Calculated properties

Q: What does GGA-PBE give for Na12Hg2CuAgO8 [Amm2]?
A: The theoretical density is 3.615 g/cm^3, the mean distance to the closest neighbouring atom is 2.201 Å, the a is 4.579 Å, the b lattice parameter is 13.81 Å, the lattice constant c is 14.19 Å and the mean Hg-site bond distance (CN = 2) is 2.267 Å.

Task: estimate the r²SCAN result for ordered Zr0.5Ti0.5N [P4/mmm] (at 6 GPa).
Answer: calculated energy gap 0.00 eV

Task: estimate the GGA-PBEsol result for PbLaTi2O6 [R32].
Answer: formation energy from the elements -2.88 eV atom⁻¹

Task: estimate the GGA-PBEsol result for B20 MnSi (-2.25% biaxial strain in the (001) plane).
Answer: magnetic moment 0.40 Bohr magnetons per atom
When unstrained MnSi (cubic B20, P213) is measured, the saturation moment per atom is 0.2 μB (single crystal, SQUID magnetometry).

Task: estimate the r²SCAN result for Ni2PdIn3 [Cmmm] (+2% biaxial strain in the (001) plane).
Answer: V/N 18.7 Å³/atom

Q: What does GGA-PBE give for α-Hf?
A: The V/N is 22.6 Å³/atom.
When it is measured, the volume is 22.35 Å³/atom (diffraction).

Q: What does GGA-PBE give for BaSe [Fm-3m] (on the lattice of BaTe)?
A: The relative permittivity εr (electronic contribution, averaged over directions) is 4.969, the polarization-averaged long-wavelength refractive index is 2.229 and the birefringence n∥ − n⊥ relative to the optic axis is 0.000.
In experiments on unstrained BaSe (cubic, Fm-3m), the refractive index is 2.268 (at 589 nm, 298 K). In experiments on unstrained BaSe (rock-salt, Fm-3m), the electronic permittivity is 4.9.

Task: estimate the r²SCAN result for Ba2ScNbO6 [P4/mmm] (remark: doubtful).
Answer: electron effective mass m* 0.47 mₑ

Q: What does r²SCAN+D3(BJ) give for Mo2SSe2Te [Cm] (+2.4% uniaxial strain along [001], other dimensions held)?
A: The electron effective mass m* is 0.59 mₑ.

Task: estimate the PET-OMat-S (machine-learned potential) result for Ga5AlP6 [P3m1] (+1% biaxial strain in the (0001) plane, other dimensions held).
Answer: elastic strain energy 2.683 meV/atom and mean biaxial stress (tension positive) 1.970 GPa

Task: estimate the GGA-PBE result for a sheet of NbWS2Se2 (+1.5% biaxial strain in its plane).
Answer: workfunction 5.63 eV

Q: What does GGA-PBE give for Cu3TeS3Cl [R3m] (+0.5% biaxial strain in the (11-20) plane)?
A: The elastic strain energy is 0.309 meV/atom and the mean biaxial stress (tension positive) is 0.478 GPa.

Task: estimate the GFN1-xTB (tight binding) result for TiVCN [P4/mmm] (+3% uniaxial strain along [001]).
Answer: V/N 8.9 Å³/atom

Task: estimate the PBE+D4 result for Na2S [P6_3/mmc].
Answer: K0 30 GPa
When Na2S (antifluorite, Fm-3m) is measured, the bulk modulus is 49.4 GPa (isothermal, literature value used as model input).

Q: What does PET-OMat-S+D3(BJ) (machine-learned potential) give for LiICl2 [R-3m] (at 4.5 GPa)?
A: The V/N is 24.2 Å³/atom.

Task: estimate the PW91 result for RuSi2 [Fm-3m].
Answer: V/N 15.6 Å³/atom

Task: estimate the r²SCAN result for zincblende Si0.5Ge0.5.
Answer: V/N 21.4 Å³/atom

Q: What does RPBE give for HfV5CN5 [P3m1]?
A: The electronic density of states near the Fermi level (within about 0.4 eV) is 0.682 states/eV per atom.

Q: What does SevenNet-l3i5+D3(BJ) (machine-learned potential) give for YSc4GaN6 [P4mm]?
A: The V/N is 11.6 Å³/atom.

Task: estimate the r²SCAN result for high tridymite (SiO2) (+1.6% biaxial strain in the (10-10) plane).
Answer: lattice constant c 8.678 Å, theoretical density 1.935 g/cm^3, mean distance to the closest neighbouring atom 1.610 Å, shortest O–neighbor distance in the first coordination shell 1.605 Å, maximum first-shell bond length around oxygen 1.618 Å and relative change in the (10-10) interplanar spacing -1.497 %
Experimentally, unstrained SiO2 (high tridymite, P63/mmc) has a density of 2.2 g/cm³ (given as specific gravity). Experimentally, unstrained SiO2 (β-tridymite, P63/mmc) has a = 5.046, c = 8.234 Å.

Q: What does GGA-PBEsol give for ordered Ge0.7Si0.3 [R3m] (-1.5% biaxial strain in the (0001) plane)?
A: The calculated minimum direct band gap is 0.460 eV.

Task: estimate the GGA-PBEsol result for a sheet of GeInSbTe4 (remark: doubtful: the gap is so narrow that the bands may be crossed or inverted).
Answer: calculated energy gap 0.11 eV

Task: estimate the SevenNet-l3i5 (machine-learned potential) result for BaSrTi2S6 [P-6m2] (remark: without LO-TO splitting).
Answer: highest Γ-point phonon frequency 389 cm⁻¹

Q: What does SevenNet-0 (machine-learned potential) give for ordered Hf0.75Ti0.25O2 [Amm2]?
A: The V/N is 11.0 Å³/atom.